Cd6Mg2Se5Te3 in P3m1; PET-OMAD-S (machine-learned potential) (remark: without LO-TO splitting); top zone-centre optical mode: 298 1/cm
Au8Zn3 in C2/m, monoclinic; PET-OMat-S (machine-learned potential) (remark: without LO-TO splitting); top zone-centre optical mode: 147 1/cm
CaCuZnGe2 in I-4m2, tetragonal; PET-OMat-S (machine-learned potential) (remark: without LO-TO splitting); top zone-centre optical mode: 243 1/cm
Ga2AsBi in I-42d, tetragonal; PET-OMAD-S (machine-learned potential) (remark: without LO-TO splitting); top zone-centre optical mode: 239 1/cm
NiPd3 in Cmmm, orthorhombic; PBEsol (remark: without LO-TO splitting); top zone-centre optical mode: 270 1/cm
Ta3W3Mo2 in Cmm2, orthorhombic; MACE-MPA-0 (machine-learned potential) (remark: without LO-TO splitting); top zone-centre optical mode: 219 1/cm
CaPt4In2Sn in R-3m, rhombohedral; PBEsol (remark: without LO-TO splitting); top zone-centre optical mode: 228 1/cm
Ru2VO6 in P4_2/mnm, tetragonal; PET-OMat-S (machine-learned potential) (remark: doubtful: it relaxed to a cell whose proportions differ from the given one's by over 8%; without LO-TO splitting); top zone-centre optical mode: 629 1/cm
Zr3In2Ga in P4/mmm, tetragonal; HSE06 (remark: without LO-TO splitting); top zone-centre optical mode: 213 1/cm
Ba2Zn2GeSn in P-6m2, hexagonal; SevenNet-l3i5 (machine-learned potential) (remark: without LO-TO splitting); top zone-centre optical mode: 170 1/cm
Cr3Sn in Pm-3n, cubic; LDA (remark: without LO-TO splitting); top zone-centre optical mode: 307 1/cm
YNb2Al4 in I4/mmm, tetragonal; r²SCAN (remark: without LO-TO splitting); top zone-centre optical mode: 383 1/cm
Ru2Co5Ni3 in P3m1, trigonal; PET-OMat-S (machine-learned potential) (remark: without LO-TO splitting); top zone-centre optical mode: 282 1/cm
MgCd2ZnSe4 in P1; PET-OMAD-S+D3(BJ) (machine-learned potential) (remark: without LO-TO splitting); top zone-centre optical mode: 301 1/cm
C21H12OSe2 in P2/c, monoclinic; rVV10 (remark: doubtful: the cells may differ in a second way, such as a distortion that only some of them made, so their differences needn't come from the stated change; without LO-TO splitting); top zone-centre optical mode: 3114 1/cm
CoPtRu2Al4 in P4mm, tetragonal; SevenNet-0 (machine-learned potential) (remark: without LO-TO splitting); top zone-centre optical mode: 375 1/cm
Y3Li4Ge4 in Immm, orthorhombic; MACE-MPA-0 (machine-learned potential) (remark: without LO-TO splitting); top zone-centre optical mode: 449 1/cm
NbRh4Al5 in P4/mmm, tetragonal; PET-OMAD-S (machine-learned potential) (remark: without LO-TO splitting); top zone-centre optical mode: 386 1/cm
PdInSn4 in P4/mmm, tetragonal; HSE06 (remark: without LO-TO splitting); top zone-centre optical mode: 141 1/cm
alpha-cristobalite-like CO2; PBEsol (remark: without LO-TO splitting); top zone-centre optical mode: 1242 1/cm; vs measured: CO2 (alpha-CO2 (cubic), Pa-3): highest zone-centre phonon 2344 cm⁻¹ (film, 65 K, infrared transmission spectroscopy)
InAu3O6 in P-1, triclinic; MACE-MPA-0+D3(BJ) (machine-learned potential) (remark: without LO-TO splitting); top zone-centre optical mode: 647 1/cm
La3Al4Ge2 in C2/m, monoclinic; MACE-MPA-0 (machine-learned potential) (remark: without LO-TO splitting); top zone-centre optical mode: 391 1/cm
AlInCr2O8 in P-3m1; r²SCAN (remark: without LO-TO splitting); top zone-centre optical mode: 1035 1/cm
Sc4Sb2SiP in P-3m1, trigonal; MACE-MPA-0 (machine-learned potential) (remark: without LO-TO splitting); top zone-centre optical mode: 308 1/cm